DFT results

When unstrained Fe3Ge (Pm-3m) is measured, the ordered moment is 2.2 μB (for Fe, by magnetisation measurements). According to LAK, Fe3Ge in Pm-3m (+1.6% biaxial strain parallel to (001), zero out-of-plane strain) has an average DOS within approximately ±0.2 eV of the Fermi level of 0.358 states/eV per atom, a Fermi-surface average of vF of 6.119 10⁵ m/s, a near-EF spin polarization of -7.14 % and a maximum spin magnetic moment on a single atom of 2.844 μB.
According to HSE06 hybrid DFT, TiW2 in P-3m1 has an average DOS within approximately ±0.2 eV of the Fermi level of 0.773 states/eV per atom and a Fermi-surface average of vF of 4.441 10⁵ m/s.
According to r2SCAN meta-GGA, AlNiCu2 in Pmm2 has a theoretical band gap Eg of 0.00 eV.
At the r2SCAN+D3(BJ) level, V4IBr7 in P3m1 (remark: not the ground state) shows a directional harmonic mean hole mass ⟨1/mh*⟩⁻¹ of 3.012 m0, a highest Γ-point phonon frequency of the simulation cell of 250.6 cm-1, a maximum spin magnetic moment on a single atom of 2.723 μB and an energy of mixing ΔE_mix (reference states: VI2 and VBr2, both in space group P-3m1) of 6.694 meV per atom.
At the PET-OMat-S (machine-learned potential) level, MgPdGa in P-6m2 (remark: without LO-TO splitting) shows a maximum zone-center phonon frequency (no LO-TO splitting) of 227 cm-1.
At the r2SCAN meta-GGA level, Sc2InAl3N6 in P-3m1 (+1.6% biaxial strain parallel to (0001), zero out-of-plane strain) shows an elastic strain energy of 8.981 meV per atom and an average in-plane stress (tensile positive) of 9.009 GPa.
At the r2SCAN meta-GGA level, BiInO3 in Pna21 (+1% biaxial strain in the (010) plane) shows a minimum optical phonon frequency ω_min at the Γ point (imaginary modes negative) of 60.11 cm-1.
At the BEEF-vdW level, PdAu4Sn in C2/m shows an average DOS within approximately ±0.2 eV of the Fermi level of 0.354 states/eV per atom.
At the DFT (PBEsol) level, SrHfAs2O8 in P-3m1 shows an elastic constant C13 of 29.67 GPa, an elastic constant C33 of 99.13 GPa, an elastic constant C44 of 36.56 GPa, a ν_VRH of 0.283, a longitudinal sound velocity vl (polycrystalline) of 4.931 km/s and a vt (polycrystal) of 2.715 km/s.
According to rSCAN, Hf4AlSiC2 in P-6m2 (fixed Ti4AlSiC2 cell) has an average DOS within approximately ±0.2 eV of the Fermi level of 0.307 states/eV per atom.
According to DD-PBE0, CsSrCl3 in P4/mbm has a theoretical band gap Eg of 8.59 eV.
At the PET-OMAD-S (machine-learned potential) level, ordered ZnSe0.125Te0.875 in P3m1 (-2% isotropic strain within the (10-10) plane) (remark: without LO-TO splitting) shows a maximum zone-center phonon frequency (no LO-TO splitting) of 226 cm-1.
According to BEEF-vdW, BiSbSe2Te in P21/m has a cell volume per atom of 33.4 Å^3/atom.
At the mBEEF level, PdAuSn4 in P4/mmm shows a ΔEf of -0.34 eV per atom.
At the N12-SX level, RuPSe in P21/c (external pressure of 12 GPa) shows a theoretical direct gap Eg,dir of 1.694 eV.
As measured, unstrained Ti (P63/mmc) has a band gap of 0 eV (a metal, no gap). At the HISS level, alpha-titanium in P63/mmc (under uniaxial strain of -1% in the [0001] direction) shows a theoretical band gap Eg of 0.00 eV.
At the DFT-LDA level, TiSnO4 in I41md shows a highest Γ-point phonon frequency of the simulation cell of 780.9 cm-1 and an energy of mixing ΔE_mix (reference states: TiO2 and SnO2, both in space group P42/mnm) of 50.43 meV per atom.
At the r2SCAN meta-GGA level, BaCa2P2 in P-3m1 (-1.5% uniaxial strain along [11-20]) shows a lattice parameter a of 4.767 Å, a cell length c of 7.891 Å, a ρ_calc of 3.018 g/cm³, an average nearest-neighbor distance ⟨dNN⟩ of 2.964 Å, a min. Ba–1NN distance of 3.402 Å and a maximum first-shell bond length around barium of 3.450 Å.
According to DFT (PBEsol), HfTiN2S in I4mm has a cell volume per atom of 18.0 Å^3/atom.
According to DFT (PBEsol), V2GaN MAX phase has an electron-phonon resistivity at 300 K of 26.7 micro-ohm cm.
At the DFT (PBEsol) level, CeFeGe3 in I4mm (under uniaxial strain of -1% in the [001] direction) shows an elastic strain energy of 0.823 meV per atom and a tension-positive uniaxial stress of -1.350 GPa.
According to r2SCAN meta-GGA, BaZnSiGe2 in I4mm has an average DOS within approximately ±0.2 eV of the Fermi level of 0.269 states/eV per atom, a ħω_p (directional average) of 6.036 eV, a Drude ħω_p (ab-plane component) of 7.241 eV, an orientation-averaged ρλ product of 14.81 10⁻¹⁶ Ω m² and a bulk resistivity × MFP, basal plane of 10.68 10⁻¹⁶ Ω m².
According to DFT-LDA, ordered Nb0.2Ta0.8 in I4/mmm (fixed NbW4 cell) has an average DOS within approximately ±0.2 eV of the Fermi level of 1.236 states/eV per atom.
According to HSE06 hybrid DFT, NbPt in P2/m (fixed NbCu cell) has an average DOS within approximately ±0.2 eV of the Fermi level of 0.378 states/eV per atom.